1. Y12Zn6Sn (space group Im-3): r2SCAN imaginary part of the dielectric constant due to interband transitions at 0.5 eV 68, imaginary part of the dielectric constant due to interband transitions at 0.75 eV 55, imaginary part of the dielectric constant due to interband transitions at 1 eV 37, imaginary part of the dielectric constant due to interband transitions at 1.25 eV 23, imaginary part of the dielectric constant due to interband transitions at 1.5 eV 20, imaginary part of the dielectric constant due to interband transitions at 2 eV 21
2. ZnSn2Br6 (space group C2/c): r2SCAN+rVV10 atomic volume 33 Å³/atom
3. K3AgO2 (space group Ibam): r2SCAN shifted to the HSE06 gap refractive index at 589 nm for light polarized along a 1.93, index of refraction along b at a wavelength of 589 nm 1.94, n_c(589 nm) 1.91
4. Zr2ON2 (space group P1): r2SCAN G-modulus 99.4 GPa, E-modulus 258 GPa, Poisson's ratio (μ) 0.30, calculated density 5.76 g/cc, bulk modulus (K) 212 GPa, A_U 0.03
5. CsW2O6 (space group I41/amd): r2SCAN+U number of electrons in occupied 5p states per Cs atom 6.0, DOS-weighted average of E − E_F over occupied Cs 5p states -9.12 eV, number of electrons in occupied 5d states per W atom 3.1, DOS-weighted average of E − E_F over occupied W 5d states -6.56 eV, number of electrons in occupied 2p states per O atom 4.9, DOS-weighted average of E − E_F over occupied O 2p states -5.26 eV
6. Pd15Ga4Bi (space group P4/mmm): r2SCAN L* 84, a* value 0.00, b* coordinate in CIELAB colour space -1, chroma in the CIE L*a*b* colour space 1
7. tetragonal zircon BiVO4 (space group I41/amd): r2SCAN magnitude of the V quadrupole coupling constant 3.95 MHz, highest-frequency V NQR line 0.847 MHz, EFG V_zz (O) -3.32 ×10²¹ V/m², η_Q(O) 0.56, magnitude of the O quadrupole coupling constant 2.06 MHz, highest-frequency O NQR line 0.585 MHz; vs measured: BiVO4 (C2/c): quadrupole coupling 4.97 MHz (for V, for ⁵¹V, by solid-state nuclear magnetic resonance, on a polycrystal)
8. Ba2MgPd3Sn4 (space group P-4m2): r2SCAN second-order elastic constant C11 107 GPa, second-order elastic constant C12 31.5 GPa, second-order elastic constant C13 55.7 GPa, second-order elastic constant C33 88.9 GPa, second-order elastic constant C44 27.5 GPa, second-order elastic constant C66 21.3 GPa
9. Sr3Pm2PuN6 (space group C2/m): r2SCAN average electron effective mass 6.60 m_0
10. Nb3Be3Ga2 (space group Cmcm): r2SCAN Fermi-level density of states 0.28 per eV per atom
11. Y2ZnGa (space group P4/mmm): r2SCAN EFG V_zz (Ga) -2.79 ×10²¹ V/m², η_Q(Ga) 0.00, magnitude of the Ga quadrupole coupling constant 11.5 MHz, highest-frequency Ga NQR line 5.77 MHz
12. BaSc2Ni9 (space group R-3m): r2SCAN Fermi-level density of states 0.85 per eV per atom